First-principles data

inverse spinel MgIn2O4 (Imma, #74), point defect Ag_Mg, site fraction 1/4 by HSE06 (remark: doubtful) -> calculated widest gap in the density of states around EF 1.396 eV
post-perovskite MgGeO3 (Cmcm), Fe substituting for Ge, 25% Fe by HSE06 (remark: doubtful: the run may have ended in a false, metastable or unconverged electronic or spin state) -> calculated widest gap in the density of states around EF 3.298 eV, calculated energy gap between occupied and unoccupied states 3.298 eV, total magnetization of the cell 2 μB, highest spin magnetic moment among all atomic sites 1.883 μB [experiment: undoped MgGeO3 (Pbca): optical gap 5.68 eV (polycrystal, 295 K, diffuse reflectance)]
Ga1 In1 N3 Sc1 (C2/m, #12), point defect Sn_Ga (site 1 of 2), site fraction 1/4 by HSE06 -> calculated widest gap in the density of states around EF 2.326 eV, calculated energy gap between occupied and unoccupied states 0.000 eV
NiAs-type BaO, point defect Lu_Ba, 6.25% Lu substitution by r2SCAN -> calculated widest gap in the density of states around EF 2.857 eV, calculated energy gap between occupied and unoccupied states 0.000 eV [experiment: undoped BaO (rocksalt, Fm-3m): band gap 4.0 eV]
MgH6Cu3O6Cl2 (P-3m1), neutral Li interstitial, 36-atom cell by HSE06 (remark: doubtful) -> calculated widest gap in the density of states around EF 2.191 eV
Hg5O4Br2 (Ibam), neutral Br-on-Hg antisite (site 3 of 3), 44-atom cell by r2SCAN -> calculated widest gap in the density of states around EF 0.280 eV, calculated energy gap between occupied and unoccupied states 0.280 eV
Ba1 Cu1 S3 Y1 (Cmcm, #63), point defect Ag_Cu, site fraction 1/6 by HSE06 -> calculated widest gap in the density of states around EF 2.196 eV, calculated energy gap between occupied and unoccupied states 2.196 eV
Ca1 Ga4 O7 (C2/c, #15), point defect In_Ga (site 2 of 2), site fraction 1/8 by HSE06 -> calculated widest gap in the density of states around EF 4.174 eV, calculated energy gap between occupied and unoccupied states 4.174 eV
C2 Cs1 I3 N2 (Pmmn, #59), point defect P_N, site fraction 1/8 by HSE06 -> calculated widest gap in the density of states around EF 4.040 eV, calculated energy gap between occupied and unoccupied states 4.040 eV
CuPN2 (I-42d), Te substituting for Cu, 1 in 8 by HSE06 -> calculated widest gap in the density of states around EF 0.950 eV, calculated energy gap between occupied and unoccupied states 0.950 eV, total magnetization of the cell 1 μB, highest spin magnetic moment among all atomic sites 0.196 μB
Cu2 O4 Si1 Zn1 (C2/m, #12) by PBEsol -> calculated widest gap in the density of states around EF 1.202 eV, calculated energy gap between occupied and unoccupied states 1.202 eV
BeZnTe2 (P3m1), In substituting for Zn, 1 in 9 by LDA -> calculated widest gap in the density of states around EF 1.136 eV, calculated energy gap between occupied and unoccupied states 0.000 eV
ordered InP0.125As0.875 (Amm2, #38), point defect Ga_In (site 3 of 5), site fraction 1/16 by evGW0@r²SCAN -> calculated widest gap in the density of states around EF 0.321 eV, calculated energy gap between occupied and unoccupied states 0.321 eV
Cd2 Mg1 Se3 (C2/m, #12) by HSE06 -> calculated widest gap in the density of states around EF 0.826 eV, calculated energy gap between occupied and unoccupied states 0.826 eV
ScInO3 (R3) by HSE06 -> calculated widest gap in the density of states around EF 4.667 eV, calculated energy gap between occupied and unoccupied states 4.667 eV
Cr1 K1 Se1 Te1 (R3m, #160) by r2SCAN -> calculated widest gap in the density of states around EF 0.806 eV, calculated energy gap between occupied and unoccupied states 0.806 eV
Tl5F3Br2 (C2/m) by LDA -> calculated widest gap in the density of states around EF 1.968 eV, calculated energy gap between occupied and unoccupied states 1.968 eV
Ba1 Ga1 O5 Ta1 (C2/c, #15), point defect Pb_Ga, site fraction 1/4 by r²SCAN+rVV10 -> calculated widest gap in the density of states around EF 1.863 eV, calculated energy gap between occupied and unoccupied states 0.284 eV
Cl8 Mn3 Na2 (R-3m, #166), point defect Se_Cl (3-fold site), site fraction 1/16 by HSE06 -> calculated widest gap in the density of states around EF 2.965 eV, calculated energy gap between occupied and unoccupied states 0.000 eV, total magnetization of the cell 29 μB, highest spin magnetic moment among all atomic sites 4.578 μB
Al4NP3 (R3m) by HSE06 -> calculated widest gap in the density of states around EF 1.237 eV, calculated energy gap between occupied and unoccupied states 1.237 eV
Pb6 S1 Se4 Te1 (P1, #1) by HSE06 -> calculated widest gap in the density of states around EF 0.895 eV, calculated energy gap between occupied and unoccupied states 0.895 eV
Br3 Na1 Sn1, 2D sheet by LDA -> calculated widest gap in the density of states around EF 2.227 eV, calculated energy gap between occupied and unoccupied states 2.227 eV
K3 N1 O3 (I4cm, #108), point defect S_O (6-fold site), site fraction 1/12 by CAM-B3LYP (remark: doubtful) -> calculated widest gap in the density of states around EF 4.832 eV
Na1 Nb1 S6 (Cc, #9) by SCAN -> calculated widest gap in the density of states around EF 1.931 eV, calculated energy gap between occupied and unoccupied states 1.931 eV
SrGaF5 (C2/c), O substituting for F (site 3 of 3), 1 in 20 by r2SCAN -> calculated widest gap in the density of states around EF 3.158 eV, calculated energy gap between occupied and unoccupied states 2.099 eV
S3 Sc2 (Fddd, #70) by HSE06 -> calculated widest gap in the density of states around EF 1.999 eV, calculated energy gap between occupied and unoccupied states 1.999 eV [experiment: band gap 2.78 eV]
Ba1 Hf2 O6 Pb1 (Amm2, #38), neutral point defect V_O (4-fold site), simulation box of 40 atoms by SOGGA11 -> calculated widest gap in the density of states around EF 1.776 eV, calculated energy gap between occupied and unoccupied states 1.776 eV
Be1 S4 Te3 Zn6 (Cm, #8), neutral point defect Be_i, simulation box of 28 atoms by SCAN+rVV10 -> calculated widest gap in the density of states around EF 1.095 eV, calculated energy gap between occupied and unoccupied states 1.095 eV
LaYO3 (P-6m2), neutral Y vacancy, 45-atom cell by PBEsol (remark: doubtful: the moment doesn't fit the electron count, so bands are partly filled on this k-mesh) -> calculated widest gap in the density of states around EF 2.355 eV, calculated energy gap between occupied and unoccupied states 0.000 eV
Pt1 S2 (Fd-3m, #227), neutral point defect V_S, simulation box of 24 atoms by GW (G₀W₀@r²SCAN) -> calculated widest gap in the density of states around EF 1.094 eV, calculated energy gap between occupied and unoccupied states 1.094 eV [experiment: undoped Pt1 S2 (P-3m1): band gap 0.7 eV (powder, quoted from Hulliger)]
AsNbO4 (Pc) by HSE06 -> calculated widest gap in the density of states around EF 3.229 eV, calculated energy gap between occupied and unoccupied states 3.229 eV
Ba1 Ga1 S4 Sb1 (P21/m, #11) by B3PW91 -> calculated widest gap in the density of states around EF 3.281 eV, calculated energy gap between occupied and unoccupied states 3.281 eV